First-principles data

We ran r2SCAN on YCo₂B₂ (space group I4/mmm) and found that its volume is 12 Å^3/atom. In experiments on it, the volume is 11.84 Å³/atom (diffraction). We ran r2SCAN-L on ZrRuIrSi₂ (space group I4̄m2) and found that its volume is 16 Å^3/atom. When SnSi₃ (space group Cmcm) ((100) biaxial strain, ε = -0.75%) is calculated with GFN1-xTB (tight binding), the volume is 24 Å^3/atom. When HfS₂ (hafnium disulfide) (space group R3̄m) is calculated with LDA, the volume is 21 Å^3/atom. When HfSnSe₂Te₂ (space group C2/m) ((100) biaxial strain, ε = -1%) is calculated with rVV10, the volume is 30 Å^3/atom. We ran r2SCAN+SOC on Y₂GaSi₂ (space group P4/mbm) and found that its volume is 21 Å^3/atom. When Li₂Be₂PSb (space group P4mm) is calculated with HSE06, the volume is 15 Å^3/atom. We ran r2SCAN on Be2Si2BiSb3 (space group C2) and found that its volume is 25 Å^3/atom. We ran r2SCAN on MgRuGa (space group Cmcm) and found that its volume is 16 Å^3/atom. We ran SevenNet-l3i5+D3(BJ) (machine-learned potential) on YCd₂NbO₆ (space group R3) and found that its volume is 13 Å^3/atom. We ran SevenNet-0 (machine-learned potential) on MgSnF₆ (magnesium hexafluorostannate) (space group C2/m) and found that its volume is 15 Å^3/atom. When Ti₃SSe₅ (space group P3m1) is calculated with rVV10, the volume is 22 Å^3/atom.